Computed values

KAu(SO4)2 (space group C2/c, monoclinic) by r2SCAN+rVV10 → magnetic moment 0.00 μB/atom
Li2Ag3 (space group R-3m, rhombohedral) by DFT (r2SCAN) → formation energy -0.10 eV/atom
Na2LiAlF6 (space group P2_1/c, monoclinic) by r2SCAN+rVV10 → volume 10.2 Å³/atom [experimental value: volume = 10.65 Å³/atom (diffraction)]
YCuTe2 (space group P2_1/m, monoclinic) by r2SCAN+D4 → calculated least direct gap 0.79 eV
RbGeBr3 (space group R3c, rhombohedral) by DFT (r2SCAN) → density 3.64 g/cm³, energy above competing phases 13 meV/atom, cohesive energy 2.91 eV/atom
MgZrPt2 (space group Fm-3m, cubic) by DFT (r2SCAN) → share of sunlight that a flat surface absorbs 34 %, plasmonic quality −ε1/ε2 at 633 nm 0.64, reflectance at 633 nm 52 %, transmittance of daylight through a film 10 nm thick 50 %, contrast of the reflectance between polarisations at 633 nm 0 points, ratio of the second-greatest to the greatest of the three principal plasma energies 1
NaLiTeO4 (space group Pmc2_1, orthorhombic) by DFT (r2SCAN) → static dielectric constant 9.8
CsClF2 (space group Pnma, orthorhombic) by hybrid DFT (HSE06) → calculated least direct gap 6.05 eV, density 3.40 g/cm³, energy above competing phases 17 meV/atom
LuY2Al (space group P4/mmm) by DFT-PBEsol → density 6.20 g/cm³, states at Fermi level 1.12 per eV per atom
NaLaNb4O12 (space group Pmm2, orthorhombic) by DFT (r2SCAN) → magnetic moment 0.00 μB/atom
alpha-BiB3O6 (space group C2, monoclinic) by hybrid DFT (HSE06) → magnetic moment 0.00 μB/atom
rock-salt LaSb by r2SCAN+rVV10, Reuss's bound at 300 K → Reuss bulk modulus at 300 K by r2SCAN 55 GPa [experimental value: bulk modulus = 71.5 GPa (powder, high-pressure X-ray diffraction)]
Rb4CdSbCl3 (space group Pmn21) by a calculation of effective masses (r2SCAN on HSE06's structure, without spin-orbit coupling) → hole mass in the lightest direction 0.11 mₑ, holes' distance to the next band at their edge 0.89 eV, electrons' least distance to the next band, among the states near their edge 0.26 eV, holes' least distance to the next band, among the states near their edge 0.80 eV, distance from the electrons' edge to the other spin's 0.00 eV, distance from the holes' edge to the other spin's 0.00 eV
HfZrAsI2 (space group P3m1, trigonal) by optB86b-vdW → volume 27.4 Å³/atom
HgSb2S4 (space group C2/m, monoclinic) by r2SCAN+rVV10 → density 5.41 g/cm³, energy above competing phases 24 meV/atom, cohesive energy 2.94 eV/atom
KLaRu4P4 (space group P4/mmm) by DFT (r2SCAN) → density 6.16 g/cm³, energy above competing phases -12 meV/atom, cohesive energy 5.31 eV/atom, states at Fermi level 0.30 per eV per atom